First-principles data

Within DFT-LDA, BiCuFN (space group #160) (using the CuBiNH cell parameters) (remark: doubtful) is found to have a density of states within about 0.2 eV of the Fermi energy of 0.342 states/eV per atom.
Within PBE+D3(BJ), GeS$_3$SeTi (space group #156) (using the SnGeS$_3$Se cell parameters) is found to have a density of states within about 0.2 eV of the Fermi energy of 0.123 states/eV per atom.
Within vdW-DF-C09, CuTi (space group #156) (using the AlCu cell parameters) is found to have a density of states within about 0.2 eV of the Fermi energy of 0.945 states/eV per atom.
Within revPBE+D3(BJ), CuGaH$_6$K$_2$ (space group #225) (at a pressure of 3 GPa) is found to have a density of states within about 0.2 eV of the Fermi energy of 0.107 states/eV per atom.
Measurements on FeB (Pnma) find an ordered moment of 1.1 μB (for Fe, 4 K, magnetisation). FeB (iron monoboride) (space group #63) was studied in DFT-LDA, where its density of states within about 0.2 eV of the Fermi energy equals 0.861 states/eV per atom, its mean carrier speed at the Fermi energy equals 2.325 10⁵ m/s, its near-E$_F$ spin polarization equals -58.48 % and its maximum site-projected spin moment equals 1.103 μB.
Within DFT (PBEsol), C49 titanium digermanide is found to have a density of states within about 0.2 eV of the Fermi energy of 0.319 states/eV per atom and a structural energy difference relative to the Fddd form of 18.12 meV atom⁻¹.
Within PW91, MnO$_6$Sr$_2$Ti (space group #123) (remark: not the ground state; doubtful) is found to have a density of states within about 0.2 eV of the Fermi energy of 0.086 states/eV per atom and a near-E$_F$ spin polarization of 81.01 %.
antiperovskite CCo$_3$Mg was studied in DFT-LDA (remark: doubtful), where its density of states within about 0.2 eV of the Fermi energy equals 0.821 states/eV per atom and its near-E$_F$ spin polarization equals -24.81 %.
Hf2AlTiC4 (space group Pmmm) (+0.5% uniaxial strain along [100]) was studied in DFT-LDA, where its density of states within about 0.2 eV of the Fermi energy equals 0.326 states/eV per atom, its total energy per atom referenced to zero strain equals 0.294 meV atom⁻¹ and its tension-positive uniaxial stress equals 1.806 GPa.
Within r²SCAN+rVV10, ScAg (space group Pm-3m) (on the lattice of LaAg) is found to have a density of states within about 0.2 eV of the Fermi energy of 1.002 states/eV per atom.
Heusler Co$_2$FeIn (at a pressure of 6 GPa) was studied in r2SCAN meta-GGA (remark: doubtful), where its density of states within about 0.2 eV of the Fermi energy equals 0.449 states/eV per atom and its near-E$_F$ spin polarization equals -25.75 %.
Within AM05, WO$_2$ (tungsten dioxide) (space group #136) (using the RuO$_2$ cell parameters) is found to have a density of states within about 0.2 eV of the Fermi energy of 0.726 states/eV per atom.
Within WC, Cu (space group Fm-3m) (+3% biaxial strain in the (110) plane, other dimensions held) is found to have a density of states within about 0.2 eV of the Fermi energy of 0.316 states/eV per atom and a mean carrier speed at the Fermi energy of 10.71 10⁵ m/s.
Within rev-vdW-DF2, 1T-chromium disulfide ([1$\bar{1}$00] axis strained by +2.4%, remaining dimensions unchanged) is found to have a density of states within about 0.2 eV of the Fermi energy of 0.676 states/eV per atom, a mean carrier speed at the Fermi energy of 2.657 10⁵ m/s, a near-E$_F$ spin polarization of 84.73 %, a maximum site-projected spin moment of 2.332 μB, a total energy per atom referenced to zero strain of 3.756 meV atom⁻¹ and a tension-positive uniaxial stress of 2.997 GPa.
B2 lithium auride was studied in PW91, where its density of states within about 0.2 eV of the Fermi energy equals 0.232 states/eV per atom.
V6GaSn (space group Pm-3) (spins alternating (111) planes) was studied in DFT-LDA, where its density of states within about 0.2 eV of the Fermi energy equals 1.667 states/eV per atom and its maximum site-projected spin moment equals 0.000 μB.